Sr₂CaPd₃Sb₄ (space group C222, No. 21), lithium atom occupying a palladium lattice site (Li_Pd) (8-fold site), 1 in 9 by r2SCAN-L (remark: doubtful: it includes the strain energy of another functional's geometry) → ΔE_sub -0.3 eV
Bi₃Te₂S (space group P3̄m1, No. 164), chlorine atom occupying a tellurium lattice site (Cl_Te) (6-fold site), 1 in 12 by r2SCAN+D3(BJ)-ATM → ΔE_sub -0.5 eV
MgBeZn₂Te₄ (112̄0) surface (space group P3m1, No. 156), 6.4 Å film by GGA-PBEsol → E_vac − E_VBM 5.5 eV
SrNi₂TeO₆ (space group R3, No. 146), neutral tellurium vacancy (V_Te), 40-atom cell, from the pure elements by r2SCAN+rVV10 (remark: doubtful: a label or description may not fit the structure that was computed) → energy of formation 5.3 eV
Ca2RhPt3Sn4 (space group P-4m2), neutral Pt vacancy (4-fold site), 30-atom cell by r²SCAN → average outward displacement of the defect's nearest neighbors -0.267 Å, max. displacement of host atoms 0.273 Å
YZrN₂ (112̄0) surface (space group R3̄m, No. 166), 13.2 Å film by HSE → theoretical E_gap 0.0 eV
In₂PAs (112̄0) surface (space group P6̄m2, No. 187), 9.7 Å film by HSE (remark: doubtful) → average DOS within approximately ±0.2 eV of the Fermi level 0.277 states/eV per atom
BiInMn2O6 (space group R3) by r2SCANh (remark: doubtful: the cell isn't fully relaxed) → theoretical widest band gap in the vicinity of the Fermi level 1.228 eV, theoretical HOMO-LUMO gap 1.228 eV, maximum atom-resolved spin moment 4.248 Bohr magnetons
KScS₂ (112̄0) surface (space group R3̄m, No. 166), 7.6 Å film by HSE → E_vac − E_VBM 5.3 eV
Ni₂B (311) surface (space group Fm3̄m, No. 225), 8.7 Å film by vdW-DF2 → average DOS within approximately ±0.2 eV of the Fermi level 0.397 states/eV per atom
Mo₂P₃As (space group Cm, No. 8), neutral arsenic vacancy (V_As), 36-atom cell by r²SCAN → average DOS within approximately ±0.4 eV of the Fermi level 0.299 states/eV per atom
Li2MnTeO6 (space group C2), (100) surface, 7.1 Å film by r²SCAN → E_vac − E_VBM 6.8 eV
Li₂PbGeCl₆ (space group R3, No. 146), nickel atom occupying a lithium lattice site (Ni_Li) (site 1 of 2), 1 in 6 by HSE (remark: doubtful: it includes the strain energy of another functional's geometry) → ΔE_sub 2.7 eV
Ga4GeSb2Te (space group I-42m), P substituting for Sb, 1 in 10 by GGA-PBEsol → ΔE_sub -0.4 eV
Mg₂GeO₄ (space group Fddd, No. 70) by GGA-PBEsol → transverse elastic wave velocity in the polycrystal 3.668 km s⁻¹, elastic-constant Debye temperature T_D 546.1 K; vs experimental value: Mg2GeO4 (Pnma): transverse speed of sound 4.22 km/s (polycrystal, 98.3% dense, 293 K, ultrasonic)
CaLa2ZrO6 (space group P21/c), (010) surface, 6.0 Å film by r²SCAN → surface energy per unit area 1.1 J/m²
ZrTi₃V₂C₆ (space group C2/m, No. 12) by HSE → average DOS within approximately ±0.4 eV of the Fermi level 0.273 states/eV per atom
CdSnZn₂Te₄ (space group I4̄, No. 82), antimony atom occupying a cadmium lattice site (Sb_Cd), 1 in 4 by DFT-LDA (remark: doubtful) → total spin moment per cell 0.260 Bohr magnetons, maximum atom-resolved spin moment 0.046 Bohr magnetons
MgZr3N4 (space group I4/mmm), (100) surface, 4.5 Å film by HSE → electron work function 1.8 eV
Rb₂KAt₃ (space group P3̄m1, No. 164) by PET-MAD-S 1.6 (machine-learned potential) → Voigt–Reuss–Hill shear modulus 2.40 GPa, Hill Young's modulus E_H 6.61 GPa, elastic modulus C11 12.26 GPa, elastic modulus C12 5.47 GPa, elastic modulus C13 8.83 GPa, elastic modulus C33 10.21 GPa
Rb₅KAsBi (space group P3m1, No. 156) by SCAN+rVV10 → atomic volume 45 A^3/atom
CaPt3Si (space group I4mm), (100) surface, 6.0 Å film by r²SCAN → avg. NN distance r_NN 2.442 Å, vertical distance between the film's topmost and bottommost nuclei 4.359 Å, minimum nearest-neighbour distance 2.261 Å
YPt₂Ge (110) surface (space group Pnma, No. 62), 7.6 Å film by HISS → theoretical E_gap 0.0 eV
TlSnCl3 (space group P-1) by TASK → theoretical widest band gap in the vicinity of the Fermi level 4.067 eV, theoretical HOMO-LUMO gap 4.067 eV